Formula; Space group; System; Theory; Remark; Result; lab value
Sc3AlO; Pm-3m, No. 221; -; DFT (LDA); -; "Poisson's ratio (Voigt–Reuss–Hill average) 0.228; vL (polycrystal) 7.690 km s⁻¹; polycrystalline shear wave velocity 4.565 km s⁻¹; Debye temperature from elastic wave velocities 598.8 K"; -
Rb2O8IBr; I-4m2, No. 119; -; DFT (r2SCAN); -; "volumetric mass density 3.669 g/cm3; a 5.718 Å; avg. 1NN shell distance (Rb site) 3.128 Å"; -
Sc2GaZn; Fm-3m, No. 225; -; DFT (LDA); -; "N(E) within ~0.2 eV of EF 0.662 states/eV per atom; mean carrier speed at the Fermi energy 2.973 10⁵ m/s"; -
Sc4Au3Cu; P4/mmm, No. 123; +1.5% (001) biaxial strain, out-of-plane dimension fixed; mBEEF; -; N(E) within ~0.2 eV of EF 0.632 states/eV per atom; -
CdNi3O4; Pm-3n, No. 223; -; LDA+U; -; theoretical minimum vertical band gap 1.402 eV; -
Ta2VS2Se4; P3m1; -; rev-vdW-DF2; -; "N(E) within ~0.2 eV of EF 0.766 states/eV per atom; spin polarization near the Fermi level -17.95 %; max. atomic spin moment ms 0.755 μ_B"; -
C5H10N2Te2; C2/c, No. 15; -; r²SCAN+D4; -; directionally averaged hole effective mass (harmonic mean) 1.264 m₀; -
N; C2221, No. 20; under 1.5 GPa pressure; rev-vdW-DF2; -; theoretical minimum vertical band gap 6.955 eV; N2 (Pa-3): optical gap = 8.5 eV (film, 6 K, VUV absorption)
VPt4Si5; P3m1, No. 156; +1.6% (0001) biaxial strain; SCAN+rVV10; -; theoretical energy band gap 0.00 eV; -
VIr; Pm-3m, No. 221; -; DFT (LDA); -; theoretical energy band gap 0.00 eV; -
ordered TaW0.2Mo0.8; P4/mmm, No. 123; -; EAM (force field); -; "Voigt–Reuss–Hill shear modulus 89.81 GPa; VRH Young's modulus 237.4 GPa; single-crystal elastic constant C11 319.6 GPa; single-crystal elastic constant C12 172.9 GPa; single-crystal elastic constant C13 173.2 GPa; single-crystal elastic constant C33 320.2 GPa"; -
DyCu3B2; P6/mmm, No. 191; -; PET-OMat-S (machine-learned potential); -; "Voigt–Reuss–Hill shear modulus 67.77 GPa; VRH Young's modulus 175.4 GPa; single-crystal elastic constant C11 233.5 GPa; single-crystal elastic constant C12 72.07 GPa; single-crystal elastic constant C13 114.0 GPa; single-crystal elastic constant C33 211.6 GPa"; -
Cd6Zn2Se5Te3; P3m1, No. 156; -; Stillinger-Weber (force field); -; "Voigt–Reuss–Hill shear modulus 24.86 GPa; VRH Young's modulus 64.15 GPa; single-crystal elastic constant C11 85.24 GPa; single-crystal elastic constant C12 34.74 GPa; single-crystal elastic constant C13 31.92 GPa; single-crystal elastic constant C33 90.91 GPa"; -
Ge5Si8C; R3m; -3% biaxial strain in the (0001) plane; MACE-MPA-0 (machine-learned potential); -; "strain energy per atom 20.53 meV per atom; average in-plane stress (tensile positive) -5.582 GPa"; -
Cd2HgZnSe4; Ima2; -; DFT (PBEsol); -; V/N 26.9 A^3/atom; -
Be5Fe; F-43m, No. 216; -; DFT (PBEsol); -; total magnetic moment per atom 0.23 μ_B/atom; -
Eu2Ni5Zn5; Pmmm, No. 47; -; PBE+U; -; total magnetic moment per atom 1.18 μ_B/atom; -
Hf5Pt3; P-4m2, No. 115; -; HSE12s; -; theoretical energy band gap 0.00 eV; -
Zr2Ir2InAl; P-6m2, No. 187; -; HSE03; -; N(E) within ~0.2 eV of EF 0.447 states/eV per atom; -
Cs2KTiF6; Fm-3m, No. 225; -2.25% (111) biaxial strain, out-of-plane dimension fixed; PET-OMat-S (machine-learned potential); -; "strain energy per atom 4.664 meV per atom; average in-plane stress (tensile positive) -1.804 GPa"; -
Cd2Mg5S4Se3; R3m, No. 160; -; DFT (PBEsol); -; directionally averaged hole effective mass (harmonic mean) 0.453 m₀; -
ZrW2VSi4; C2/m; -; PET-OMat-S (machine-learned potential); without LO-TO splitting; highest optical phonon frequency at Γ 443 cm-1; -
FeCo2Ge; P4/mmm, No. 123; -; DFT (r2SCAN); -; "N(E) within ~0.2 eV of EF 0.285 states/eV per atom; mean carrier speed at the Fermi energy 5.577 10⁵ m/s; spin polarization near the Fermi level 16.11 %; max. atomic spin moment ms 3.029 μ_B"; -
In3Ga3P2As4; P3m1; -; DFT (LDA); -; V/N 23.9 A^3/atom; -